Within SevenNet-0 (machine-learned potential), rhombohedral ordered LiTa0.5Nb0.5O3 [No. 148] is found to have an elastic stiffness constant C44 of 93.69 GPa, a ν_H of 0.235, a longitudinal wave velocity of the polycrystalline aggregate of 6.361 km s⁻¹, a v_t (polycrystal) of 3.744 km s⁻¹ and a Debye temperature from elastic constants of 555.4 K. Within PET-OMat-S (machine-learned potential), FePtNi6 [P4/mmm] is found to have an elastic stiffness constant C44 of 120.8 GPa, a ν_H of 0.300, a longitudinal wave velocity of the polycrystalline aggregate of 5.368 km s⁻¹, a v_t (polycrystal) of 2.870 km s⁻¹ and a Debye temperature from elastic constants of 422.1 K. Within MACE-MPA-0 (machine-learned potential), tetragonal Ba3Fe2O5S [No. 123] is found to have an elastic stiffness constant C44 of 14.67 GPa, a ν_H of 0.326, a longitudinal wave velocity of the polycrystalline aggregate of 4.579 km s⁻¹, a v_t (polycrystal) of 2.326 km s⁻¹ and a Debye temperature from elastic constants of 301.3 K. Sc5TiN6 [P-3m1] was studied in PET-OMat-S (machine-learned potential), where its elastic stiffness constant C44 equals 152.3 GPa, its ν_H equals 0.191, its longitudinal wave velocity of the polycrystalline aggregate equals 9.656 km s⁻¹, its v_t (polycrystal) equals 5.970 km s⁻¹ and its Debye temperature from elastic constants equals 877.4 K. Within SevenNet-0 (machine-learned potential), rhombohedral Bi2RuFeO6 [No. 146] is found to have an elastic stiffness constant C44 of 30.63 GPa, a ν_H of 0.356, a longitudinal wave velocity of the polycrystalline aggregate of 3.778 km s⁻¹, a v_t (polycrystal) of 1.788 km s⁻¹ and a Debye temperature from elastic constants of 253.8 K. wurtzite InN was studied in SevenNet-l3i5 (machine-learned potential), where its elastic stiffness constant C44 equals 45.47 GPa, its ν_H equals 0.324, its Vickers hardness H_V from an empirical formula equals 7.625 GPa, its longitudinal wave velocity of the polycrystalline aggregate equals 5.403 km s⁻¹, its v_t (polycrystal) equals 2.758 km s⁻¹ and its Debye temperature from elastic constants equals 364.3 K. Experiment gives it a Vickers hardness of 11.2 GPa and a Debye temperature of 660 K (298 K). Experiment gives InN (P63mc) a C44 of 55 GPa (film, grazing-incidence inelastic x-ray scattering). face-centered cubic Rh was studied in optB88-vdW, where its elastic stiffness constant C44 equals 176.0 GPa, its ν_H equals 0.257, its longitudinal wave velocity of the polycrystalline aggregate equals 6.093 km s⁻¹, its v_t (polycrystal) equals 3.485 km s⁻¹ and its Debye temperature from elastic constants equals 475.7 K. Measurements on Rh (Fm-3m) find a C44 of 184 GPa (single crystal), a Poisson's ratio of 0.26 (fcc), a longitudinal speed of sound of 6194 m/s (fcc), a transverse speed of sound of 3470 m/s, or 3.47 km/s and a Debye temperature of 478 K (from elastic constants). WMoSe2Te2 [P-6m2] was studied in MACE-MPA-0+D3(BJ) (machine-learned potential), where its elastic stiffness constant C44 equals 18.80 GPa and its ν_H equals 0.270. hexagonal NaTaSeS [No. 187] was studied in PET-OMAD-S+D3(BJ) (machine-learned potential), where its elastic stiffness constant C44 equals 51.48 GPa, its ν_H equals 0.239, its longitudinal wave velocity of the polycrystalline aggregate equals 4.563 km s⁻¹, its v_t (polycrystal) equals 2.674 km s⁻¹ and its Debye temperature from elastic constants equals 338.5 K. trigonal CrMoN2 [No. 164] was studied in MACE-MPA-0 (machine-learned potential), where its elastic stiffness constant C44 equals 196.8 GPa, its ν_H equals 0.298, its longitudinal wave velocity of the polycrystalline aggregate equals 9.188 km s⁻¹, its v_t (polycrystal) equals 4.926 km s⁻¹ and its Debye temperature from elastic constants equals 780.0 K. Within SevenNet-0 (machine-learned potential), rhombohedral CaSrNF [No. 160] is found to have an elastic stiffness constant C44 of 18.96 GPa, a ν_H of 0.312, a longitudinal wave velocity of the polycrystalline aggregate of 4.979 km s⁻¹, a v_t (polycrystal) of 2.603 km s⁻¹ and a Debye temperature from elastic constants of 332.6 K. Within MACE-MPA-0 (machine-learned potential), rhombohedral MnPdNi2 [No. 160] (remark: not the ground state) is found to have an elastic stiffness constant C44 of 65.59 GPa, a ν_H of 0.301, a longitudinal wave velocity of the polycrystalline aggregate of 4.941 km s⁻¹, a v_t (polycrystal) of 2.636 km s⁻¹ and a Debye temperature from elastic constants of 373.8 K. rhombohedral ordered Ge1.5Si1.5N4 [No. 146] was studied in SevenNet-l3i5 (machine-learned potential), where its elastic stiffness constant C44 equals 103.6 GPa, its ν_H equals 0.265, its Vickers hardness H_V from an empirical formula equals 17.86 GPa, its longitudinal wave velocity of the polycrystalline aggregate equals 8.950 km s⁻¹, its v_t (polycrystal) equals 5.064 km s⁻¹ and its Debye temperature from elastic constants equals 762.0 K. trigonal Al4B4Sb5As3 [No. 156] was studied in MACE-MPA-0 (machine-learned potential), where its elastic stiffness constant C44 equals 28.23 GPa, its ν_H equals 0.318, its Vickers hardness H_V from an empirical formula equals 4.639 GPa, its longitudinal wave velocity of the polycrystalline aggregate equals 4.944 km s⁻¹, its v_t (polycrystal) equals 2.557 km s⁻¹ and its Debye temperature from elastic constants equals 305.3 K. WMoN2 [P3m1] (P3m1 order with 6% unlike pairs) was studied in PET-OMAD-S (machine-learned potential), where its elastic stiffness constant C44 equals 213.7 GPa, its maximum phonon frequency at Γ (simulation cell) equals 633.8 1/cm and its ΔE relative to the P3m1 ordered structure (12% unlike pairs) equals 4.687 meV/atom. trigonal Co5Ag6Au [No. 156] was studied in EAM (force field), where its elastic stiffness constant C44 equals 38.38 GPa, its ν_H equals 0.356, its longitudinal wave velocity of the polycrystalline aggregate equals 4.353 km s⁻¹, its v_t (polycrystal) equals 2.059 km s⁻¹ and its Debye temperature from elastic constants equals 281.5 K. rhombohedral ordered Ga0.2Al0.8As0.8P0.2 [No. 160] was studied in MACE-MPA-0 (machine-learned potential), where its elastic stiffness constant C44 equals 32.11 GPa. Within GGA-PBEsol, trigonal In2CS [No. 156] (remark: doubtful) is found to have an elastic stiffness constant C44 of 19.43 GPa, a ν_H of 0.315, a longitudinal wave velocity of the polycrystalline aggregate of 4.555 km s⁻¹, a v_t (polycrystal) of 2.368 km s⁻¹ and a Debye temperature from elastic constants of 287.9 K. Ti7C3N4 [I4mm] was studied in PET-OMat-S (machine-learned potential), where its elastic stiffness constant C44 equals 163.8 GPa, its ν_H equals 0.224, its longitudinal wave velocity of the polycrystalline aggregate equals 9.735 km s⁻¹, its v_t (polycrystal) equals 5.808 km s⁻¹ and its Debye temperature from elastic constants equals 892.6 K. Within MACE-MPA-0 (machine-learned potential), tetragonal LaTiO2Se [No. 123] is found to have an elastic stiffness constant C44 of 7.02 GPa and a ν_H of 0.370. Within MACE-MPA-0 (machine-learned potential), tetragonal Al2NP [No. 115] (using the Ga2NP cell parameters) is found to have an elastic stiffness constant C44 of 73.43 GPa, a ν_H of 0.264, a longitudinal wave velocity of the polycrystalline aggregate of 7.569 km s⁻¹, a v_t (polycrystal) of 4.288 km s⁻¹ and a Debye temperature from elastic constants of 562.2 K. Within GGA-PBEsol, Cu [Fm-3m] is found to have an elastic stiffness constant C44 of 91.71 GPa, a ν_H of 0.341, a longitudinal wave velocity of the polycrystalline aggregate of 5.111 km s⁻¹, a v_t (polycrystal) of 2.511 km s⁻¹ and a Debye temperature from elastic constants of 373.5 K. When it is measured, the C44 is 75.4 GPa (single crystal, 298 K, adiabatic), the Poisson's ratio is 0.36 (>99.95% purity), the longitudinal speed of sound is 4700 m/s (mean value), the transverse speed of sound is 2.3 km/s (fcc) and the Debye temperature is 315 K (fcc). tetragonal InPbS2 [No. 123] was studied in MACE-MPA-0 (machine-learned potential), where its elastic stiffness constant C44 equals 13.06 GPa, its ν_H equals 0.331, its longitudinal wave velocity of the polycrystalline aggregate equals 3.586 km s⁻¹, its v_t (polycrystal) equals 1.804 km s⁻¹ and its Debye temperature from elastic constants equals 205.5 K. Within GGA-PBEsol, cubic Fe [No. 225] (remark: doubtful) is found to have an elastic stiffness constant C44 of 267.0 GPa, a ν_H of 0.253, a longitudinal wave velocity of the polycrystalline aggregate of 7.807 km s⁻¹, a v_t (polycrystal) of 4.492 km s⁻¹ and a Debye temperature from elastic constants of 693.0 K. Measurements on Fe (Im-3m) find a Poisson's ratio of 0.29 (Armco iron) and a longitudinal speed of sound of 5950 m/s (298 K, electrolytic iron). Measurements on Fe (phase not stated) find a transverse speed of sound of 3240 m/s (Armco iron (commercially pure)) and a Debye temperature of 453 K (32 to 95 K, calorimetric, fit over the temperature range).